Within r2SCAN, a sheet of SnSiSSe3 (on the lattice of SnGeSSe3) is found to have a mean NN distance of 2.496 angstrom, a thickness t measured between outermost atomic centres of 3.040 angstrom and a mean Si-site bond distance (CN = 6) of 2.488 angstrom.

Within PBEsol, SrAl$_2$HfO$_6$ (strontium aluminum hafnium oxide) (I$\bar{4}$2m, no. 121) is found to have a reciprocal of the direction-averaged inverse hole effective mass of 0.972 m0.

Within PBEsol, LiCaMg2 (P4/mmm) (+2.4% biaxial strain in the (001) plane) (remark: without LO-TO splitting) is found to have a highest optical phonon frequency at Γ of 324 1/cm.

ordered Si$_{0.5}$Ge$_{0.5}$ (P$\bar{6}$m2, no. 187) (uniaxial [11$\bar{2}$0] strain of +1.6%) was studied in Tersoff (force field) (remark: without LO-TO splitting), where its highest optical phonon frequency at Γ equals 503 1/cm. Experimentally, Si0.5Ge0.5 (diamond-type random alloy, Fd-3m) has a highest zone-centre phonon of 490 cm⁻¹ (film, 300 K, Raman scattering).

Within PBE, DyPr$_2$Ni$_3$Ge$_6$ (dysprosium praseodymium nickel germanide) (R$\bar{3}$m, no. 166) is found to have an a of 5.567 angstrom and a length of lattice vector c of 24.19 angstrom.

ordered W$_{0.5}$Mo$_{0.5}$Se$_2$ (P$\bar{6}$m2, no. 187) ((0001)-plane biaxial strain: +1.2%) was studied in PBE0@PBE, where its calculated bandgap energy equals 1.84 eV. In experiments on W0.5Mo0.5Se2 (monolayer, P63/mmc), the optical gap is 1.57 eV (monolayer, 300 K, photoluminescence).

Within PBEsol, cubic calcium fluoride ((001)-plane biaxial strain: -1%) (remark: without LO-TO splitting) is found to have a highest optical phonon frequency at Γ of 332 1/cm. In experiments on unstrained CaF2 (fluorite, Fm-3m), the highest zone-centre phonon is 320 cm⁻¹ (Raman spectroscopy).

Th$_2$AsPTe$_2$ (P$\bar{4}$m2, no. 115) was studied in LAK, where its density of states N(E) averaged over approximately E$_F$ ± 0.2 eV equals 0.240 states/eV per atom.

intermetallic EuGa$_3$Al (I4mm, no. 107) (uniaxial [001] strain of +0.8%) was studied in PBE, where its net spin moment equals 1.37 μB per atom.

niobium tetrachloride (C2/m, no. 12) (at 2 GPa) was studied in PBE+D3(BJ), where its longest Cl bond length in the first coordination shell equals 2.516 angstrom and its dilatation ΔV/V equals -8.680 %.

Sr$_2$RuTiO$_6$ (strontium ruthenium titanium oxide) (P4/mmm, no. 123) was studied in PBE (remark: doubtful), where its net spin moment equals 0.07 μB per atom.

hcp cadmium (P6$_3$/mmc, no. 194) (at 8 GPa) was studied in SCAN (remark: doubtful: the cell isn't fully relaxed), where its density of states N(E) averaged over approximately E$_F$ ± 0.2 eV equals 0.179 states/eV per atom and its mean carrier speed at the Fermi energy equals 15.37 10⁵ m/s.

SSeI$_4$ (Cmmm, no. 65) was studied in PBE0@PBE, where its calculated smallest direct gap equals 2.183 eV.

Within PBE, NbOTe (Cmmm, no. 65) is found to have a density of states N(E) averaged over approximately E$_F$ ± 0.2 eV of 0.712 states/eV per atom.

Ba$_2$YTaF$_{12}$ (barium yttrium tantalum fluoride) (C222, no. 21) (uniaxial [010] strain of +2%) was studied in GLLB-SC, where its calculated smallest direct gap equals 8.204 eV.

In2GaAs3 (P3m1) was studied in PBE+D3(BJ), where its atomic volume equals 26.9 Å^3/atom.

Within GW (G0W0 from LDA), 3C-silicon carbide (uniaxial [001] strain of -0.5%) is found to have a calculated smallest direct gap of 5.617 eV. When unstrained SiC (cubic, F-43m) is measured, the smallest direct gap is 6.0 eV (300 K).

intermetallic Co$_3$Fe (Pm$\bar{3}$m, no. 221) was studied in SCAN, where its density of states N(E) averaged over approximately E$_F$ ± 0.2 eV equals 0.578 states/eV per atom, its spin polarisation in the vicinity of the Fermi level equals -57.14 % and its maximum local spin moment equals 2.856 Bohr magnetons.

ordered GaTe$_{0.25}$Se$_{0.25}$S$_{0.5}$ (P3m1, no. 156) was studied in SevenNet-l3i5+D3(BJ) (machine-learned potential), where its Voigt–Reuss–Hill shear modulus equals 10.26 GPa, its Hill-averaged Young's modulus equals 27.37 GPa, its elastic stiffness coefficient c$_{11}$ equals 60.04 GPa, its elastic stiffness coefficient c$_{12}$ equals 25.31 GPa, its elastic stiffness coefficient c$_{13}$ equals 12.76 GPa and its elastic stiffness coefficient c$_{33}$ equals 37.36 GPa.

Within PBEsol, a sheet of tungsten disulfide is found to have an electron affinity χ of 3.76 eV.

InB$_3$N$_4$ (Imm2, no. 44) was studied in SevenNet-0 (machine-learned potential) (remark: doubtful: it includes the strain energy of another functional's geometry), where its ΔH$_f$ equals -0.18 eV atom⁻¹.

Within GW (G0W0 from PBEsol), CaCdF$_4$ (calcium cadmium fluoride) (P4/mmm, no. 123) ((100)-plane biaxial strain: +0.8%) is found to have a calculated smallest direct gap of 7.120 eV.

SnWO5 (Pmc21) was studied in HSE06, where its calculated smallest direct gap equals 4.282 eV.

Cs$_2$CoSiO$_4$ (Cmc2$_1$, no. 36) (spin-restricted) was studied in PBEsol, where its crystallographic density D$_x$ equals 4.897 g/cm3 and its mean NN distance equals 2.016 angstrom.

AuInCo$_4$Se$_8$ (gold indium cobalt selenide) (F$\bar{4}$3m, no. 216) was studied in r2SCAN, where its reciprocal of the direction-averaged inverse hole effective mass equals 0.494 m0.

Within MACE-MPA-0 (machine-learned potential), rhodium triantimonide (Im$\bar{3}$, no. 204) ((001)-plane biaxial strain: -2.4%) is found to have a strain energy of 22.02 meV/atom and a mean in-plane stress σ$_∥$ (positive = tensile) of -6.011 GPa.

Within PET-OMat-S+D3(BJ) (machine-learned potential), LuVS$_4$ (lutetium vanadium sulfide) (I4$_1$/amd, no. 141) (uniaxial [110] strain of -3%) is found to have a strain energy of 1.303 meV/atom and a uniaxial tensile stress (negative in compression) of -0.619 GPa.

Within SevenNet-0 (machine-learned potential), ordered Ta$_3$Ge$_{0.5}$Si$_{0.5}$ (Pm$\bar{3}$, no. 200) ((110)-plane biaxial strain: +0.5%) is found to have an atomic volume of 17.2 Å^3/atom.

BiSbSe$_3$ (Cc, no. 9) ((100)-plane biaxial strain: -1%) was studied in PBE, where its calculated bandgap energy equals 0.67 eV.

Within rev-vdW-DF2, Al2BP3 (P3m1) (on the lattice of Ga2BP3) is found to have an electron effective mass m* of 0.35 m0.

TiHf2NbO8 (Cmm2) (+3% shear strain between [001] and [100]) was studied in SevenNet-l3i5 (machine-learned potential), where its strain energy equals 2.431 meV/atom and its shear stress σ$_s$ equals 2.141 GPa.

Within r2SCAN, hexagonal boron nitride (uniaxial [11$\bar{2}$0] strain of -2%) (remark: doubtful) is found to have a reciprocal of the direction-averaged inverse hole effective mass of 0.992 m0.